Compound & Space group & System & measured & Theory & Remark & Computed band gap [eV] \\
\hline
RbBr & Fm$\bar{3}$m & on the lattice of RbI & unstrained RbBr (rocksalt, Fm-3m): band gap 7.4 eV & GW (G0W0@PBE) & - & 6.68 \\
InAlPAs & Pmm2 & - & - & HSE06@PBE & - & 1.78 \\
Ag$_2$AlGaTe$_4$ & I$\bar{4}$ & - & - & r2SCAN+rVV10 & - & 1.14 \\
TaIrNiAl & P4mm & - & - & r²SCAN & - & 0.00 \\
In$_2$AlP$_3$ & I$\bar{4}$m2 & - & - & r²SCAN & - & 1.79 \\
InAl$_2$N$_3$ & P3m1 & +3% biaxial strain in the (0001) plane & - & HSE06 & - & 2.36 \\
delta-TiCu & P4/mmm & - & - & LDA & - & 0.00 \\
InAlP$_2$ & P3m1 & on the lattice of GaAlP2 & In0.5Al0.5P (zincblende random alloy, F-43m): smallest direct gap 2.6 eV (film, low-temperature optical absorption) & PBE0@PBE & - & 2.67 \\
TiSiC2 & P-4m2 & -1% biaxial strain in the (110) plane & - & rSCAN & - & 0.85 \\
Na$_5$LiS$_3$ & Imm2 & - & - & HSE06@PBE & - & 3.64 \\
MgZnSe$_2$ & R$\bar{3}$m & -1.2% uniaxial strain along [0001] & - & r2SCAN+rVV10 & - & 0.86 \\
CdZn$_2$Sb$_2$ & P$\bar{3}$m1 & - & - & LDA & - & 0.00 \\
lonsdaleite Si & - & +3% biaxial strain in the (10-10) plane, other dimensions held & unstrained Si (4-layer polytype, P63/mmc): band gap 1.2 eV (optical transmission) & LDA & - & 0.16 \\
SiGe & P$\bar{3}$m1 & +2% biaxial strain in the (0001) plane & Si0.5Ge0.5 (alloy, amorphous): optical gap 1.43 eV (film, hydrogenated a-Si,Ge:H, about 50 at.% Ge, magnetron sputtered, Tauc plot) & SCAN & doubtful: the gap is so narrow that the bands may be crossed or inverted & 0.07 \\
rock-salt MgO & - & - & band gap 7.7 eV (direct, optical) & r2SCAN+D4 & - & 5.81 \\
rutile ZnF$_2$ & - & at 6 GPa & ZnF2 (P42/mnm) at ambient pressure: band gap 7.0 eV & LDA & - & 3.43 \\
carobbiite (KF) & - & -1% biaxial strain in the (001) plane & unstrained KF (Fm-3m): band gap 10.8 eV & PBE0@PBE & - & 9.25 \\
rock-salt YSe & - & +1% biaxial strain in the (001) plane & unstrained YSe (Fm-3m): band gap 0 eV (a metal, no gap) & r²SCAN & - & 0.00 \\
InScAl$_2$N$_4$ & R$\bar{3}$m & - & - & PBE & - & 1.49 \\
TaSiC$_2$ & R$\bar{3}$m & - & - & PBE & - & 0.00 \\
antifluorite Na$_2$S & - & +3% biaxial strain in the (110) plane & - & GW (G0W0@PBE) & - & 4.00 \\
wurtzite BP & - & -1% biaxial strain in the (0001) plane & unstrained BP (zinc blende, F-43m): band gap 2.02 eV (single crystal, 298 K, indirect, photo-emf at Au contact) & PBE & - & 0.92 \\
D022 TiAl$_3$ & - & at 6 GPa & TiAl3 (phase not stated) at ambient pressure: band gap 0 eV (metallic, no gap) & PBEsol & - & 0.00 \\
rutile MgF2 & P42/mnm & at 4 GPa & MgF2 (P42/mnm) at ambient pressure: band gap 12.4 eV (reflectance) & HSE06@PBE & - & 9.55 \\